First-principles data

Compound  Symmetry  System  Theory  Remark  Result  experiment
monoclinic ordered Mg0.4Zn0.6O  No. 8  uniaxial strain ∥ [100]: +1.5%, transverse dimensions constant  HSE06@PBE  -  calculated band gap 3.41 eV  Mg0.4Zn0.6O (alloy, wurtzite, P63mc): optical gap = 4.35 eV (film, 298 K, approximate, excitonic absorption edge, barrier layers, optical transmittance)
Cd1 Se1  -  freestanding sheet  PET-MAD-S 1.6 (machine-learned potential)  without LO-TO splitting  highest zone-center phonon 212 cm⁻¹  -
cubic Ca1 O4 S1  No. 216  external pressure of 3 GPa  PBEsol+D3  doubtful  hole mass (harmonic mean over directions) 3.548 m_e  -
Bi2 Sb1 Sc1 Te6  -  freestanding sheet  DFT-PBE  -  hole mass (harmonic mean over directions) 1.011 m_e  -
tetragonal C1 O2 Ti2  No. 119  uniaxial strain ∥ [100]: +3%, transverse dimensions constant  PET-MAD-S 1.6 (machine-learned potential)  -  lowest optical phonon at the zone centre (negative if imaginary) 163.4 cm⁻¹  -
SnSi9  I-4m2  -  GFN1-xTB (tight binding)  -  lowest optical phonon at the zone centre (negative if imaginary) 53.93 cm⁻¹  -
kalsilite (KAlSiO4)  No. 173  -  GLLB-SC  -  calculated smallest direct gap 8.716 eV  -
monoclinic Ag1 Fe1 Li1 Te2  No. 12  external pressure of 6 GPa  DFT (LDA)  not the ground state  magnetic moment 0.58 μB per atom  -
hexagonal Mo3 Re1 S8  No. 187  ε_[1-100] = -4.5%, uniaxial  PBE+D3(BJ)  -  mean transverse strain 0.932 %  -
FeVSe2Te2  -  sheet  DFT-PBE  doubtful  density of states within about 0.2 eV of the Fermi level 0.334 states/eV per atom  -
trigonal Bi2 Ga1 Tl1  No. 156  -  PET-OMat-S (machine-learned potential)  -  elastic constant C44 11.34 GPa; Poisson's ratio (Hill average) 0.309; longitudinal speed of sound in a polycrystal 2.513 km/s; transverse speed of sound in a polycrystal 1.320 km/s; elastic Debye temperature 130.3 K  -
HgBi3  I4/mmm  -  DFT-r2SCAN  -  volume 29.9 Å³ per atom  -
tetragonal WO3  P4/ncc  +3% biaxial strain in the (100) plane, other dimensions held  DFT-PBE  doubtful  hole mass (harmonic mean over directions) 1.663 m_e  -
rock-salt BaSe  No. 225  -  GW (G₀W₀@PBE)  -  calculated band gap 3.09 eV  band gap = 3.7 eV
monoclinic Mg1 O3 Si1  No. 8  -0.75% (100) biaxial strain  SevenNet-0 (machine-learned potential)  doubtful: it relaxed to a cell whose proportions differ from the given one's by over 8%  energy relative to the unstrained cell 0.813 meV/atom; mean in-plane stress, positive in tension -1.653 GPa  -
trigonal Ag2 Pd1 Sn1  No. 156  -  SCAN  doubtful: it includes the strain energy of another functional's geometry  formation energy -0.02 eV per atom  -
hexagonal Ni2 Sn1  No. 194  -  DFT (LDA)  -  elastic constant C33 331.6 GPa; elastic constant C44 32.72 GPa; Poisson's ratio (Hill average) 0.393; longitudinal speed of sound in a polycrystal 4.950 km/s; transverse speed of sound in a polycrystal 2.075 km/s; elastic Debye temperature 297.0 K  -
cubic Ca1 La1 Ni2 O6  No. 225  -  DFT-PBE  doubtful  density of states within about 0.2 eV of the Fermi level 0.759 states/eV per atom; spin polarisation near the Fermi level -48.86 %  -
orthorhombic Ga1 In2 N2 Sb1  No. 44  -  PET-OMat-S (machine-learned potential)  -  bulk modulus 85 GPa  -
cubic Ag1 Ga1 Mn1 Pt1  No. 216  -  MACE-MPA-0 (machine-learned potential)  -  lowest optical phonon at the zone centre (negative if imaginary) 85.52 cm⁻¹  -
tetragonal Cs1 F4 Ga1  No. 119  -  DFT-PBEsol  -  formation energy -2.74 eV per atom  -
cubic Ba1 Hf1 O6 Sr1 Zr1  No. 216  -  DFT-PBEsol  -  density 6.888 g/cm³; mean distance to the nearest neighbour 2.238 Å  -
tetragonal Br1 Cs2 I5 Ti1  No. 107  -  DFT-PBEsol  -  formation energy -1.41 eV per atom  -
cubic In2 Se4 Zn1  No. 227  -  DFT-PBEsol  -  volume 24.5 Å³ per atom  In2 Se4 Zn1 (I-4): volume = 26.60 Å³/atom (diffraction)